Relaxed structures from a DFT study of interstitial Cu in Sb2S3 (Pnma)

They can include metastable forms and reference structures, such as a clean host or a free molecule. Learned potentials proposed many of the starting structures, and made any amorphous part.

A periodic cell (CuS72Sb48, charge +1), relaxed in r2SCAN+rVV10:
121
Lattice="0 11.4668 -11.2231 0 -11.4668 -11.2231 -11.522 0 -11.2231" pbc="T T T"
S -11.505 -0.496 -29.827
Sb -11.507 3.185 -29.609
Sb -9.577 -1.142 -28.079
S -7.691 1.47 -27.013
S -7.689 -2.26 -26.292
Sb -9.597 2.568 -25.731
S -9.633 -5.186 -25.546
S -9.573 6.282 -25.547
S -5.798 0.488 -24.332
S -9.618 0.529 -24.217
Sb -9.629 -3.185 -23.992
Sb -5.784 -3.173 -24.016
S -11.513 3.446 -23.43
S -7.648 3.422 -23.422
S -7.709 -4.285 -22.754
Sb -3.847 1.026 -22.76
S -11.496 7.183 -22.753
S -7.665 7.169 -22.738
Sb -11.48 -10.316 -22.471
Sb -7.74 1.151 -22.474
Sb -9.629 -6.911 -21.689
Sb -9.572 4.554 -21.689
Sb -5.725 4.517 -21.607
S -5.776 -1.454 -21.412
S -1.905 -1.452 -21.411
S -9.61 -1.439 -21.383
S -9.595 10.029 -21.382
S -9.627 -9.19 -20.704
S -9.581 2.276 -20.703
S -5.817 2.233 -20.623
S -1.869 2.234 -20.622
Sb -3.841 -2.568 -20.2
Sb -7.688 -2.538 -20.111
Sb -11.515 8.93 -20.11
Sb -7.67 8.937 -20.117
S -7.706 -6.248 -19.94
S -3.841 -6.235 -19.932
Cu -3.846 1.367 -19.861
S -11.497 5.219 -19.94
S -7.662 5.201 -19.921
S -3.841 5.217 -19.863
S -3.841 -0.514 -18.66
S -7.697 -0.495 -18.608
S -7.665 10.966 -18.602
Sb -7.682 -8.256 -18.397
Sb -11.521 3.211 -18.397
Sb -7.698 3.185 -18.387
Sb -3.841 3.32 -18.132
S -9.61 -3.411 -17.835
S -5.753 -3.392 -17.848
S -1.929 -3.393 -17.845
S -9.595 8.054 -17.833
S -5.76 8.052 -17.813
S -9.59 -7.151 -17.136
S -5.764 -7.151 -17.147
S -1.918 -7.15 -17.146
S -9.616 4.316 -17.136
S -5.838 4.372 -17.065
S -1.847 4.374 -17.064
Sb -9.627 -1.143 -16.855
Sb -5.818 -1.147 -16.831
Sb -1.864 -1.15 -16.822
Sb -5.755 10.321 -16.836
Sb -11.513 -4.523 -16.058
Sb -7.672 -4.532 -16.081
Sb -3.841 -4.512 -16.074
Sb -0.012 -4.533 -16.081
Sb -7.693 6.943 -16.058
Sb -3.842 6.952 -16.044
S -3.843 -9.971 -15.813
S -11.517 1.471 -15.789
S -3.842 1.532 -15.751
S -7.683 1.469 -15.749
S -0.002 1.469 -15.749
S -11.514 -2.258 -15.072
S -7.665 -2.25 -15.111
S -3.84 -2.252 -15.086
S -0.018 -2.251 -15.11
S -3.841 9.208 -15.055
Sb -5.768 -8.874 -14.559
Sb -1.921 -8.876 -14.556
Sb -9.612 2.567 -14.507
Sb -5.785 2.581 -14.446
Sb -1.902 2.582 -14.445
S -5.759 -5.191 -14.332
S -1.926 -5.192 -14.332
S -5.769 6.274 -14.304
S -1.913 6.277 -14.304
S -1.891 -10.98 -13.107
S -9.591 0.53 -12.991
S -5.752 0.526 -12.982
S -1.935 0.529 -12.981
Sb -9.58 -3.183 -12.771
Sb -5.75 -3.192 -12.779
Sb -1.934 -3.192 -12.78
Sb -1.899 8.296 -12.791
S -3.843 -8.09 -12.238
S -0.035 -8.044 -12.199
S -7.695 3.446 -12.208
S -3.842 3.452 -12.21
S -3.842 -4.298 -11.524
S -0.02 -4.299 -11.513
S -3.84 7.207 -11.529
Sb -7.662 1.174 -11.226
Sb -3.847 1.185 -11.214
Sb -0.029 1.175 -11.225
Sb -5.77 4.58 -10.453
Sb -1.91 4.581 -10.453
Sb -1.955 -6.949 -10.384
S -5.753 -1.434 -10.161
S -1.929 -1.434 -10.162
S -5.765 2.31 -9.471
S -1.919 2.31 -9.473
Sb -3.84 -2.524 -8.884
Sb -0.013 -2.529 -8.894
S -0.021 -6.266 -8.697
S -3.841 -0.497 -7.37
S -0.017 -0.5 -7.379
Sb -3.839 3.208 -7.186
S -1.923 -3.415 -6.59
Sb -1.927 -1.145 -5.615

A periodic cell (CuS72Sb48, charge +3), relaxed in r2SCAN+rVV10:
121
Lattice="0 11.4668 -11.2231 0 -11.4668 -11.2231 -11.522 0 -11.2231" pbc="T T T"
Sb -11.424 3.185 -29.674
Sb -9.715 -1.18 -28.069
S -11.442 1.426 -27.017
S -7.628 1.438 -26.967
S -7.695 -2.262 -26.317
Sb -9.555 2.526 -25.682
S -9.682 6.279 -25.568
S -9.579 -5.202 -25.503
S -9.554 0.507 -24.168
S -5.71 0.527 -24.198
Sb -5.763 -3.218 -23.984
Sb -9.628 -3.188 -23.931
S -11.46 -8.026 -23.434
S -11.493 3.437 -23.416
S -7.646 3.426 -23.414
S -7.659 -4.328 -22.716
S -7.79 7.135 -22.739
Sb -11.489 -10.317 -22.483
Sb -7.603 1.132 -22.472
Sb -3.788 1.187 -22.441
Sb -11.406 1.231 -22.344
Sb -9.415 -6.953 -21.73
Sb -9.525 4.546 -21.725
Sb -5.654 4.573 -21.669
S -9.555 -1.483 -21.364
S -5.704 -1.455 -21.426
S -1.937 -1.45 -21.424
S -9.685 10.009 -21.393
S -9.485 -9.242 -20.741
S -9.596 2.266 -20.703
S -5.695 2.308 -20.666
S -1.858 2.331 -20.675
Sb -7.622 -2.569 -20.154
Sb -3.844 -2.556 -20.129
Sb -7.831 8.842 -20.11
S -11.399 -6.264 -19.957
S -7.521 -6.393 -19.936
Sb -11.437 -2.455 -19.916
S -11.467 5.235 -19.886
S -7.649 5.188 -19.937
S -3.777 5.251 -19.922
S -3.787 -6.271 -19.836
S -7.625 -0.501 -18.662
S -0.074 -0.552 -18.587
S -3.822 -0.534 -18.611
S -7.811 10.895 -18.581
Sb -3.763 3.16 -18.538
Sb -11.496 3.201 -18.354
Sb -7.678 3.189 -18.417
Sb -7.615 -8.368 -18.294
S -9.758 -3.307 -18.115
S -5.758 -3.448 -17.851
S -5.806 8.048 -17.862
S -1.957 -3.481 -17.764
S -9.701 7.99 -17.759
S -9.518 -7.186 -17.16
S -5.732 4.242 -17.157
S -1.821 4.264 -17.188
S -5.748 -7.175 -17.067
S -1.867 -7.155 -17.06
S -9.544 4.311 -17.106
Sb -5.803 -1.176 -16.893
Sb -9.595 -1.088 -16.941
Sb -1.987 -1.19 -16.819
Sb -5.956 10.27 -16.802
Sb -3.866 -4.544 -16.117
Sb -3.927 6.939 -16.103
Sb -7.693 -4.596 -15.986
Sb -0.037 -4.582 -16.024
Sb -7.764 6.894 -16.04
S -3.782 1.509 -15.897
S -7.66 1.413 -15.792
S -3.8 -9.994 -15.74
S -11.474 1.461 -15.745
S -7.805 -2.254 -15.217
S -3.87 9.194 -15.108
S -3.899 -2.323 -15.046
S -0.06 -2.333 -14.99
Sb -5.722 2.684 -14.794
Sb -1.84 2.667 -14.727
Sb -5.709 -8.895 -14.476
Sb -1.877 -8.899 -14.465
Sb -9.556 2.557 -14.513
S -1.922 6.279 -14.376
S -1.997 -5.254 -14.291
S -5.893 -5.211 -14.313
S -5.77 6.249 -14.34
S -5.724 0.483 -13.187
S -1.849 0.522 -13.193
S -1.888 -10.95 -12.988
S -9.57 0.51 -12.99
Sb -1.972 -3.202 -12.904
Sb -9.665 -3.201 -12.758
Sb -1.957 8.281 -12.779
Sb -5.848 -3.184 -12.736
S -3.76 3.538 -12.433
S -3.787 -8.017 -12.213
S -7.559 3.397 -12.193
Sb -3.794 1.215 -11.934
S -3.829 7.125 -11.553
S -3.949 -4.28 -11.549
S -0.055 -4.242 -11.536
S -0.044 7.15 -11.531
Sb -7.695 1.135 -11.222
Sb -1.772 -6.877 -10.471
Sb -5.604 4.445 -10.382
S -2.469 -1.115 -10.258
Sb -1.822 4.581 -10.311
S -5.984 -1.533 -10.176
Cu -3.682 0.671 -9.495
S -5.577 2.092 -9.419
S -1.813 2.305 -9.347
Sb -4.019 -2.565 -8.943
Sb -0.069 8.909 -8.925
S -3.973 -0.451 -7.493
S -0.077 -0.356 -7.412
Sb -3.788 3.198 -7.026
S -1.973 -3.375 -6.669
Sb -1.938 -1.163 -5.582
Sb -0.114 -4.539 -4.878
S -0.04 -2.215 -3.98

A periodic cell (CuS72Sb48, charge -1), relaxed in r2SCAN+rVV10:
121
Lattice="0 11.4668 -11.2231 0 -11.4668 -11.2231 -11.522 0 -11.2231" pbc="T T T"
S -11.519 -0.531 -29.844
Sb -11.511 3.171 -29.666
Sb -9.537 -1.203 -28.119
S -7.675 1.455 -27.007
S -11.499 -2.283 -26.347
S -7.723 -2.322 -26.285
Sb -9.594 2.534 -25.728
S -9.618 -5.234 -25.562
S -9.609 6.239 -25.558
S -9.605 0.501 -24.242
S -5.775 0.518 -24.215
Sb -9.572 -3.206 -24.068
Sb -5.766 -3.212 -24.068
S -11.496 -8.052 -23.454
S -7.702 3.423 -23.442
S -11.518 -4.316 -22.778
S -7.69 -4.299 -22.768
S -7.706 7.23 -22.781
Sb -11.517 -10.331 -22.461
Sb -3.845 1.147 -22.477
Sb -7.702 1.158 -22.447
Sb -9.552 -6.918 -21.674
Sb -9.631 4.541 -21.707
Sb -5.783 4.557 -21.645
S -9.685 10.048 -21.456
S -9.593 -1.451 -21.403
S -5.775 -1.451 -21.392
S -1.943 -1.437 -21.409
S -9.584 -9.194 -20.708
S -9.606 2.292 -20.687
S -5.776 2.255 -20.703
S -1.892 2.25 -20.73
Sb -7.628 8.849 -20.348
Sb -7.691 -2.55 -20.127
Sb -3.855 -2.54 -20.137
S -3.794 5.082 -19.956
S -11.509 -6.271 -19.95
S -7.667 -6.282 -19.928
S -3.834 -6.256 -19.936
S -7.677 5.198 -19.929
S -7.631 10.911 -18.68
S -7.712 -0.525 -18.616
S -3.837 -0.52 -18.612
Sb -7.692 3.15 -18.46
Sb -7.672 -8.308 -18.38
Sb -3.838 3.08 -18.277
S -5.771 -3.433 -17.864
S -9.588 8.003 -17.861
S -9.624 -3.446 -17.845
S -1.931 -3.446 -17.835
S -5.742 8.045 -17.781
S -9.599 -7.194 -17.164
S -9.601 4.268 -17.176
S -5.753 4.265 -17.167
S -1.913 4.282 -17.161
S -5.767 -7.168 -17.145
S -1.914 -7.164 -17.146
Sb -5.732 10.391 -16.986
Sb -9.674 -1.173 -16.902
Sb -5.759 -1.185 -16.871
Sb -1.877 -1.174 -16.876
Sb -7.753 -4.578 -16.086
Sb -3.811 -4.552 -16.072
Sb -0.009 -4.563 -16.087
Sb -7.687 6.906 -16.09
Sb -3.858 6.947 -16.104
S -7.678 1.443 -15.793
S -3.83 1.485 -15.8
S 0 1.456 -15.792
S -3.836 -9.966 -15.739
S -11.514 -2.309 -15.076
S -7.685 -2.314 -15.077
S -3.867 -2.285 -15.096
S -3.841 9.17 -15.036
Sb -5.767 -8.909 -14.482
Sb -1.914 -8.897 -14.47
Sb -9.602 2.535 -14.539
Sb -5.786 2.562 -14.517
Sb -1.885 2.588 -14.528
S -5.791 -5.231 -14.35
S -1.92 -5.184 -14.332
S -5.787 6.234 -14.328
S -1.922 6.236 -14.33
S -1.912 -10.957 -13.004
Sb -5.842 -3.161 -12.96
S -9.591 0.512 -13.021
S -5.752 0.528 -13.023
S -1.928 0.56 -13.027
Sb -1.945 8.266 -12.851
Sb -9.672 -3.191 -12.844
Sb -1.84 -3.102 -12.753
S -3.828 -8.058 -12.247
S -7.669 3.429 -12.24
S -3.845 3.473 -12.245
S 0 3.455 -12.248
S -3.854 -4.375 -11.681
S -3.849 7.178 -11.551
S -0.019 7.161 -11.539
Sb -0.043 1.142 -11.277
Sb -7.685 1.151 -11.275
Sb -3.856 1.211 -11.229
Sb -1.854 -6.964 -10.52
Sb -5.728 4.567 -10.466
Sb -1.914 4.567 -10.476
S -1.716 -1.403 -10.433
S -5.756 -1.457 -10.286
S -5.743 2.285 -9.498
S -1.932 2.285 -9.507
Sb -4.607 -3.727 -9.319
Cu -3.589 -1.395 -9.234
Sb -0.042 -2.536 -9.02
Sb -0.004 8.931 -8.969
S -0.01 5.197 -8.717
S -0.054 -0.53 -7.415
S -3.817 -0.351 -7.309
Sb -3.838 3.186 -7.157
Sb -0.007 3.175 -7.18
S -1.961 -3.436 -6.574
Sb -1.98 -1.138 -5.647
Sb -0.091 -4.536 -4.902
S -0.002 1.453 -4.564

A periodic cell (CuS72Sb48, atomic moments summing to 0.5 μB), relaxed in r2SCAN+rVV10:
121
Lattice="0 11.4668 -11.2231 0 -11.4668 -11.2231 -11.522 0 -11.2231" pbc="T T T"
Sb -11.513 3.169 -29.649
Sb -9.575 -1.181 -28.074
S -7.678 1.439 -27
S -11.518 -2.303 -26.307
S -7.706 -2.304 -26.312
Sb -9.604 2.527 -25.732
S -9.594 -5.232 -25.56
S -9.632 6.217 -25.576
S -9.599 0.506 -24.222
S -5.776 0.509 -24.211
Sb -9.563 -3.202 -24.045
Sb -5.765 -3.209 -24.048
S -11.518 3.452 -23.457
S -11.492 -8.058 -23.442
S -7.692 3.421 -23.424
S -11.502 -4.311 -22.797
S -7.672 -4.313 -22.765
S -7.712 7.184 -22.8
Sb -11.518 -10.33 -22.454
Sb -3.843 1.138 -22.47
Sb -7.697 1.141 -22.45
Sb -9.563 -6.925 -21.672
Sb -9.62 4.55 -21.685
Sb -5.786 4.507 -21.696
S -9.582 -1.463 -21.405
S -5.769 -1.457 -21.394
S -1.946 -1.45 -21.4
S -9.656 10.028 -21.403
S -9.584 -9.195 -20.693
S -1.897 2.244 -20.716
S -9.601 2.293 -20.681
S -5.763 2.251 -20.697
Sb -7.688 -2.556 -20.132
Sb -3.858 -2.56 -20.14
Sb -7.748 8.936 -20.132
S -11.511 -6.276 -19.94
S -7.671 -6.276 -19.912
S -3.829 -6.265 -19.915
S -3.799 5.082 -19.946
S -7.666 5.204 -19.936
S -7.698 -0.534 -18.612
S -3.852 -0.534 -18.608
S -0.018 -0.524 -18.603
S -7.685 10.975 -18.64
Sb -7.674 -8.306 -18.387
Sb -11.51 3.176 -18.396
Sb -7.679 3.173 -18.438
Sb -3.836 3.093 -18.307
S -9.607 8.036 -17.856
S -9.61 -3.454 -17.838
S -5.774 -3.455 -17.845
S -1.925 -3.449 -17.837
S -5.768 8.071 -17.85
S -9.589 4.27 -17.151
S -9.601 -7.205 -17.15
S -5.768 -7.185 -17.128
S -1.901 -7.184 -17.126
S -5.748 4.264 -17.148
S -1.916 4.266 -17.145
Sb -9.668 -1.182 -16.881
Sb -5.775 -1.188 -16.872
Sb -1.925 -1.177 -16.868
Sb -5.721 10.361 -16.919
Sb -7.748 -4.592 -16.106
Sb -3.837 -4.569 -16.099
Sb -0.008 -4.577 -16.07
Sb -7.681 6.904 -16.077
Sb -3.84 6.94 -16.119
S -11.511 1.433 -15.774
S -7.667 1.423 -15.777
S -0.005 1.44 -15.768
S -3.83 1.453 -15.775
S -3.837 -9.976 -15.736
S -11.518 -2.319 -15.091
S -7.679 -2.341 -15.06
S -3.858 -2.309 -15.099
S -3.858 9.19 -15.099
Sb -5.771 -8.917 -14.485
Sb -1.902 -8.911 -14.484
Sb -9.587 2.519 -14.522
Sb -5.771 2.535 -14.503
Sb -1.902 2.568 -14.502
S -5.777 -5.25 -14.359
S -1.949 6.257 -14.354
S -1.917 -5.217 -14.336
S -5.773 6.248 -14.343
S -1.908 -10.957 -12.992
Sb -5.874 -3.194 -12.954
S -9.581 0.501 -12.996
S -5.745 0.506 -12.986
S -1.93 0.542 -12.991
Sb -9.657 -3.228 -12.853
Sb -1.836 -3.14 -12.832
Sb -1.938 8.266 -12.823
S -3.833 -8.062 -12.234
S -7.667 3.42 -12.218
S -3.839 3.469 -12.226
S -3.839 -4.381 -11.664
S -3.851 7.168 -11.548
S -0.035 7.157 -11.548
Sb -7.685 1.156 -11.242
Sb -3.846 1.204 -11.233
Sb -0.024 1.161 -11.239
Sb -1.865 -6.967 -10.495
Sb -1.908 4.568 -10.453
S -1.716 -1.419 -10.416
Sb -5.733 4.561 -10.432
S -5.769 -1.56 -10.226
S -5.742 2.281 -9.466
S -1.924 2.287 -9.482
Sb -4.406 -3.585 -9.308
Cu -3.612 -1.096 -9.337
Sb -0.033 -2.539 -8.988
Sb -0.029 8.926 -8.91
S 0 5.204 -8.696
S -0.018 -0.528 -7.415
S -3.83 -0.318 -7.29
Sb -3.833 3.174 -7.138
S -1.954 -3.424 -6.616
Sb -1.974 -1.136 -5.673
Sb -0.061 -4.554 -4.91

A periodic cell (CuS72Sb48, charge +2, atomic moments summing to 0.8 μB), relaxed in r2SCAN+rVV10:
121
Lattice="0 11.4668 -11.2231 0 -11.4668 -11.2231 -11.522 0 -11.2231" pbc="T T T"
Sb -11.403 3.196 -29.676
Sb -9.671 -1.157 -28.104
Sb -11.521 -4.545 -27.317
S -11.408 1.451 -27.067
S -7.591 1.444 -27.007
S -7.675 -2.257 -26.334
Sb -9.516 2.544 -25.754
S -9.629 6.268 -25.583
S -9.578 -5.178 -25.536
S -9.516 0.52 -24.231
S -5.667 0.514 -24.241
Sb -9.61 -3.169 -23.965
Sb -5.757 -3.21 -23.986
S -11.419 -8.031 -23.467
S -11.465 3.429 -23.469
S -7.6 3.431 -23.469
S -7.709 7.151 -22.774
S -7.682 -4.307 -22.735
Sb -11.464 -10.308 -22.495
Sb -7.551 1.152 -22.498
Sb -3.753 1.177 -22.48
Sb -11.338 1.201 -22.439
Sb -9.408 -6.929 -21.736
Sb -9.498 4.551 -21.749
Sb -5.652 4.558 -21.72
S -5.742 -1.456 -21.416
S -1.914 -1.451 -21.427
S -9.608 -1.442 -21.377
S -9.61 10.018 -21.417
S -9.462 -9.221 -20.757
S -9.542 2.26 -20.763
S -5.677 2.291 -20.727
S -1.825 2.308 -20.726
Sb -3.834 -2.551 -20.151
Sb -7.673 -2.544 -20.127
Sb -7.724 8.885 -20.136
S -11.381 -6.26 -19.981
S -7.517 -6.336 -19.961
S -7.619 5.195 -19.981
S -3.752 5.226 -19.967
S -3.729 -6.265 -19.88
S -11.419 5.22 -19.939
S -7.657 -0.499 -18.637
S -3.828 -0.525 -18.635
S -0.02 -0.529 -18.633
S -7.733 10.926 -18.613
Sb -3.748 3.182 -18.491
Sb -7.572 -8.333 -18.378
Sb -11.434 3.207 -18.375
Sb -7.623 3.212 -18.413
S -9.664 -3.37 -17.949
S -5.76 -3.432 -17.865
S -5.766 8.053 -17.866
S -1.921 -3.448 -17.832
S -9.63 8.02 -17.821
S -9.493 -7.175 -17.184
S -5.688 4.289 -17.186
S -1.814 4.283 -17.204
S -5.7 -7.167 -17.116
S -1.802 -7.143 -17.099
S -9.487 4.346 -17.132
Sb -5.768 -1.159 -16.892
Sb -1.944 -1.171 -16.862
Sb -9.586 -1.136 -16.884
Sb -5.916 10.277 -16.808
Sb -7.682 -4.556 -16.068
Sb -3.849 -4.55 -16.115
Sb -7.721 6.905 -16.056
Sb -3.869 6.924 -16.069
S -3.767 1.508 -15.907
S -3.748 -9.989 -15.777
S -7.628 1.449 -15.838
S -11.423 1.473 -15.762
S -7.711 -2.271 -15.134
S -3.852 -2.3 -15.099
S -0.015 -2.291 -15.078
S -3.852 9.188 -15.089
Sb -5.698 2.631 -14.712
Sb -1.818 2.611 -14.681
Sb -5.669 -8.905 -14.512
Sb -1.833 -8.895 -14.491
Sb -9.515 2.568 -14.515
S -1.912 6.25 -14.361
S -5.801 -5.203 -14.347
S -1.937 -5.217 -14.334
S -5.762 6.253 -14.332
S -5.72 0.475 -13.226
S -1.819 0.474 -13.235
S -1.841 -10.948 -13.016
S -9.507 0.523 -13.003
Sb -1.934 -3.189 -12.889
Sb -9.617 -3.208 -12.797
Sb -5.787 -3.19 -12.793
Sb -1.936 8.257 -12.802
S -3.715 3.434 -12.379
S -3.75 -8.024 -12.25
S -7.53 3.402 -12.21
Sb -3.767 1.087 -11.85
S -3.854 -4.266 -11.555
S -0.024 -4.233 -11.535
S -3.834 7.136 -11.543
S -0.01 7.154 -11.544
Sb -7.646 1.147 -11.23
Sb -1.777 -6.886 -10.488
Sb -5.571 4.429 -10.397
Sb -1.79 4.548 -10.387
S -5.817 -1.509 -10.177
S -2.096 -1.281 -10.106
Cu -3.391 0.672 -9.352
S -5.538 2.135 -9.402
S -1.719 2.3 -9.342
Sb -3.918 -2.612 -8.895
Sb -0.008 8.913 -8.942
Sb -0.022 -2.429 -8.805
S -3.882 -0.508 -7.446
S -0.023 -0.411 -7.36
Sb -3.737 3.212 -7.077
S -1.936 -3.394 -6.634
Sb -1.921 -1.17 -5.565
Sb -0.034 -4.54 -4.889
S -0.014 -2.259 -3.913

A periodic cell (CuS72Sb48, charge -3), relaxed in r2SCAN+rVV10:
121
Lattice="0 11.4668 -11.2231 0 -11.4668 -11.2231 -11.522 0 -11.2231" pbc="T T T"
S -11.492 -0.587 -29.856
Sb -9.504 -1.195 -28.147
Sb -11.511 -4.571 -27.278
S -7.665 1.435 -27.009
S -7.715 -2.309 -26.256
Sb -9.666 2.55 -25.675
S -9.598 -5.21 -25.478
S -9.597 6.276 -25.505
S -9.583 0.464 -24.309
S -5.744 0.539 -24.256
Sb -5.783 -3.17 -24.066
Sb -9.559 -3.148 -24.029
S -11.514 3.398 -23.639
S -7.723 3.408 -23.515
S -11.51 -4.261 -22.758
S -11.52 7.214 -22.765
S -7.674 7.222 -22.813
S -7.694 -4.253 -22.71
Sb -11.433 -10.33 -22.469
Sb -3.935 1.146 -22.496
Sb -7.762 1.161 -22.49
Sb -5.926 4.509 -21.679
Sb -9.479 -6.9 -21.613
Sb -9.783 4.549 -21.583
S -9.717 10.042 -21.519
S -9.595 -1.429 -21.355
S -1.949 -1.419 -21.408
S -5.766 -1.435 -21.348
S -9.67 2.218 -20.788
S -5.816 2.234 -20.767
S -9.558 -9.2 -20.737
S -1.923 2.303 -20.688
Sb -7.389 8.499 -20.547
Sb -11.497 8.877 -20.336
Sb -3.837 -2.571 -20.173
Sb -7.695 -2.564 -20.111
S -11.464 -6.256 -19.963
S -3.911 5.125 -20
S -7.6 -6.314 -19.889
S -3.808 -6.32 -19.913
S -7.785 5.168 -19.938
S -3.798 -0.56 -18.593
S -7.689 -0.53 -18.585
S -7.661 10.825 -18.619
Sb -0.007 3.173 -18.455
Sb -7.644 -8.324 -18.158
Sb -3.862 3.075 -18.181
Sb -7.755 3.179 -18.201
S -5.747 -3.454 -17.831
S -1.914 -3.484 -17.765
S -9.633 -3.44 -17.838
S -9.625 7.94 -17.753
S -5.721 8.006 -17.71
S -9.656 -7.166 -17.163
S -1.925 4.332 -17.213
S -5.746 4.349 -17.143
S -1.937 -7.093 -16.958
S -9.455 4.351 -16.971
S -5.98 -7.128 -16.891
Sb -9.607 -1.187 -16.87
Sb -1.817 -1.165 -16.899
Sb -5.841 10.361 -16.93
Sb -5.739 -1.198 -16.844
Sb -7.689 -4.615 -16.056
Sb -3.785 -4.57 -16.063
Sb -7.744 6.861 -16.031
Sb -3.882 6.918 -16.048
S -3.865 1.537 -15.854
S -7.718 1.473 -15.801
S -0.008 1.485 -15.825
S -3.794 -10.007 -15.66
S -7.671 -2.284 -15.073
S -3.864 -2.305 -15.051
S -11.508 -2.301 -15.037
S -0.022 -2.324 -15.009
S -3.832 9.133 -14.96
Sb -5.869 -8.791 -14.56
Sb -9.542 2.644 -14.537
Sb -1.884 2.594 -14.48
Sb -5.765 2.621 -14.419
S -5.815 -5.199 -14.308
S -1.965 -5.208 -14.25
S -5.776 6.231 -14.252
S -1.89 6.235 -14.275
Sb -1.919 -8.814 -14.24
S -9.657 0.534 -13.065
S -5.79 0.506 -13.107
S -1.953 0.508 -13.121
S -1.919 -10.957 -12.983
Sb -5.782 -3.075 -12.992
Sb -1.966 8.315 -12.88
Sb -9.692 -3.083 -12.818
Sb -1.844 -3.108 -12.805
S -3.894 3.431 -12.405
S -3.817 -8.041 -12.252
S -7.685 3.417 -12.332
S -0.01 -8.023 -12.236
S -3.918 -4.359 -11.647
S -3.853 7.246 -11.544
Sb -7.615 1.167 -11.292
Sb -3.828 1.221 -11.295
Sb -0.058 1.154 -11.316
Sb -1.868 -6.96 -10.515
S -1.753 -1.375 -10.394
Sb -5.637 4.594 -10.354
S -5.803 -1.364 -10.337
Sb -1.958 4.693 -10.327
S -1.949 2.264 -9.7
S -5.739 2.232 -9.597
Cu -3.72 -1.283 -9.335
Sb -4.501 -3.757 -9.222
Sb -0.073 -2.523 -9.017
S -0.1 5.117 -8.684
S -0.064 -0.534 -7.372
S -3.87 -0.399 -7.299
Sb -3.379 2.515 -6.732
Sb -0.455 2.647 -6.729
S -1.963 -3.456 -6.539
Sb -1.987 -1.164 -5.647
Sb -0.04 -4.549 -4.827
S -0.062 1.443 -4.49

A periodic cell (CuS72Sb48, charge -2, atomic moments summing to 0.5 μB), relaxed in r2SCAN+rVV10:
121
Lattice="0 11.4668 -11.2231 0 -11.4668 -11.2231 -11.522 0 -11.2231" pbc="T T T"
S -11.494 -0.557 -29.854
Sb -9.501 -1.185 -28.167
Sb -11.47 -4.549 -27.273
S -7.665 1.459 -27.016
S -11.521 -2.302 -26.252
S -7.708 -2.313 -26.26
Sb -9.649 2.55 -25.682
S -9.591 -5.23 -25.503
S -9.597 6.274 -25.511
S -9.559 0.472 -24.298
S -5.748 0.568 -24.274
Sb -5.774 -3.184 -24.051
Sb -9.557 -3.183 -24.031
S -11.488 3.413 -23.581
S -11.493 -8.05 -23.489
S -7.726 3.427 -23.48
S -11.503 -4.283 -22.756
S -7.678 7.244 -22.799
S -7.688 -4.279 -22.716
S -11.52 7.193 -22.743
Sb -11.443 -10.331 -22.451
Sb -7.683 1.137 -22.534
Sb -3.865 1.151 -22.54
Sb -9.69 4.516 -21.693
Sb -5.806 4.509 -21.725
Sb -9.467 -6.916 -21.635
S -9.704 10.049 -21.497
S -9.59 -1.43 -21.358
S -5.762 -1.434 -21.355
S -1.948 -1.41 -21.403
S -9.58 -9.219 -20.739
S -9.628 2.265 -20.716
S -5.78 2.253 -20.746
S -1.892 2.289 -20.723
Sb -7.442 8.583 -20.526
Sb -11.503 8.901 -20.303
Sb -7.687 -2.553 -20.111
Sb -3.839 -2.549 -20.141
S -11.471 -6.261 -19.965
S -3.839 5.12 -20.006
S -7.706 5.192 -19.98
S -3.797 -6.366 -19.904
S -7.625 -6.303 -19.88
S -7.693 -0.52 -18.588
S -3.803 -0.532 -18.593
S -7.642 10.849 -18.643
Sb -7.699 3.179 -18.452
Sb -0.007 3.19 -18.454
Sb -7.673 -8.324 -18.197
Sb -3.845 3.095 -18.23
S -1.913 -3.464 -17.776
S -9.629 -3.416 -17.83
S -5.752 -3.438 -17.837
S -9.604 7.969 -17.785
S -5.725 8.02 -17.712
S -9.567 4.313 -17.173
S -5.769 4.318 -17.186
S -1.923 4.33 -17.19
S -9.653 -7.164 -17.148
S -1.87 -7.094 -17.06
S -5.939 -7.143 -16.951
Sb -5.803 10.39 -16.963
Sb -9.645 -1.158 -16.875
Sb -1.829 -1.159 -16.89
Sb -5.752 -1.186 -16.849
Sb -7.696 -4.603 -16.051
Sb -3.762 -4.554 -16.079
Sb -3.851 6.944 -16.058
Sb -7.678 6.906 -16.046
S -11.514 1.519 -15.783
S -7.67 1.474 -15.802
S -3.843 1.526 -15.843
S -0.02 1.483 -15.797
S -3.802 -9.919 -15.74
S -7.669 -2.286 -15.06
S -3.857 -2.298 -15.055
S -11.513 -2.282 -15.044
S -3.821 9.149 -14.953
Sb -5.847 -8.746 -14.61
Sb -9.553 2.552 -14.476
Sb -5.784 2.586 -14.489
Sb -1.889 2.6 -14.498
Sb -1.828 -8.837 -14.374
S -5.809 -5.198 -14.316
S -1.941 -5.194 -14.278
S -5.776 6.241 -14.277
S -1.886 6.247 -14.287
S -5.741 0.534 -13.057
S -1.934 0.541 -13.07
S -1.925 -10.947 -13.037
Sb -5.786 -3.074 -13.012
S -9.608 0.509 -13.03
Sb -1.962 8.3 -12.858
Sb -9.693 -3.108 -12.808
Sb -1.827 -3.11 -12.786
S -3.811 -8.026 -12.254
S -7.663 3.413 -12.272
S -3.847 3.481 -12.279
S -3.894 -4.357 -11.655
S -3.85 7.218 -11.538
Sb -0.056 1.146 -11.29
Sb -7.596 1.167 -11.236
Sb -3.823 1.235 -11.249
Sb -1.845 -6.953 -10.534
S -1.725 -1.362 -10.397
Sb -5.656 4.574 -10.351
Sb -1.987 4.619 -10.391
S -5.778 -1.376 -10.328
S -1.892 2.252 -9.612
S -5.734 2.228 -9.533
Sb -4.524 -3.723 -9.258
Cu -3.679 -1.29 -9.317
Sb -0.056 -2.502 -8.982
S -0.047 5.18 -8.695
S -0.066 -0.498 -7.377
S -3.865 -0.366 -7.306
Sb -0.034 3.172 -7.044
Sb -3.529 2.734 -6.815
S -1.963 -3.42 -6.535
Sb -1.978 -1.119 -5.641
Sb -0.043 -4.522 -4.854
